1. Ga3In2As4Sb (R3m), -1% biaxial strain parallel to (0001): hybrid DFT (HSE06) theoretical bandgap 0.00 eV
2. orthorhombic SnCd2O4, -1.2% biaxial strain parallel to (100): r2SCAN+SOC theoretical bandgap 1.18 eV
3. Si4Ge3Sn (Cm), -3% biaxial strain parallel to (001): HSEsol (remark: doubtful) theoretical bandgap 0.23 eV
4. SnTaTi2 (Cmcm): HSE03 theoretical bandgap 0.00 eV
5. Al3GaO6 (Pc), -2% uniaxial strain along [010]: HISS theoretical bandgap 7.62 eV [measured: Al3GaO6 (alloy, R-3c): band gap = 7.88 eV (film, XPS energy-loss onset)]
6. GaAlSSe2 (Cc), -4.5% biaxial strain in the (001) plane, other dimensions held: PBE0-1/3 theoretical bandgap 4.42 eV
7. AlIrTiMg (F-43m), +1.6% biaxial strain parallel to (001): TASK theoretical bandgap 1.21 eV
8. CaSr2BaS4 (P2/m): hybrid DFT (HSE06) theoretical bandgap 3.31 eV
9. MnIn (P6/mmm), -1% uniaxial strain along [11-20]: DFT (r2SCAN) theoretical bandgap 0.00 eV
10. Pt2BaAs (I-42d): r2SCAN+SOC theoretical bandgap 0.00 eV
11. vacancy-ordered double perovskite PtCs2Br6: DFT (PBEsol) theoretical bandgap 1.25 eV [measured: optical gap = 1.88 eV (powder)]
12. Hg5SSeTe3 (R3m), +2% uniaxial strain along [0001], other dimensions held: hybrid DFT (HSE06) theoretical bandgap 0.00 eV
13. Al2SiS (I-42d): DSH theoretical bandgap 1.85 eV
14. Ag2Cu3Pt (P-3m1), fixed NiCu3Ag2 cell: r2SCAN+rVV10 theoretical bandgap 0.00 eV
15. Mg2CdHgSe4 (Pm), +0.5% biaxial strain in the (100) plane: GLLB-SC theoretical bandgap 1.90 eV
16. ZnMgSe2 (P3m1), uniaxially strained by -3% along [0001], zero transverse strain: hybrid DFT (HSE06) theoretical bandgap 2.78 eV
17. NbMgN2 (R-3m): hybrid DFT (HSE06) theoretical bandgap 0.00 eV
18. LiRbCl2 (Cmcm): WC theoretical bandgap 5.14 eV
19. anhydrite (CaSO4) (Cmcm), +0.8% uniaxial strain along [100]: rVV10 theoretical bandgap 5.93 eV
20. HgAu2SiS2Se2 (Fmm2), fixed Ag2HgSiS2Se2 cell: DFT (LDA) theoretical bandgap 0.00 eV
21. Ga3InTe2Se2 (R3m), ε_biax = +1% in the (0001) plane, all other strains zero: DD-r2SCANH+SOC theoretical bandgap 0.92 eV
22. Ta7Ni (P4/mmm): r2SCAN+rVV10 theoretical bandgap 0.00 eV
23. Cu2Ge4Sb5As (Cm): HSEsol+SOC theoretical bandgap 0.00 eV
24. cinnabar-type CdTe, uniaxially strained by -0.5% along [1-100]: hybrid DFT (HSE06) theoretical bandgap 0.87 eV [measured: unstrained CdTe (zinc blende, F-43m): band gap = 1.5 eV]
25. scheelite-type MoBaO4: GW (G0W0 from HSE06) theoretical bandgap 6.77 eV [measured: optical gap = 4.5 eV (scheelite, powder, ball-milled 5 h at 500 rpm, crystallite size 24 nm, UV-Vis absorption)]
26. SnAg2BeTe4 (I-42m), shear strain of +2.25% between the [100] and [001] directions: hybrid DFT (HSE06) (remark: doubtful) theoretical bandgap 0.36 eV
27. InTlFr2Cl6 (Fm-3m): DFT (PBEsol) theoretical bandgap 2.25 eV
28. GaAl2Sb3 (R3): hybrid DFT (HSE06) theoretical bandgap 1.10 eV
29. MoLaN3 (P2_1/m): hybrid DFT (HSE06) theoretical bandgap 2.36 eV
30. AuRh3Ta4 (I4/mmm): SCAN theoretical bandgap 0.00 eV
31. ZrPbO4 (Cmmm): DFT (r2SCAN) theoretical bandgap 1.38 eV
32. Sr2GeO4 (Ama2), -3% biaxial strain in the (010) plane: r2SCAN0 theoretical bandgap 5.98 eV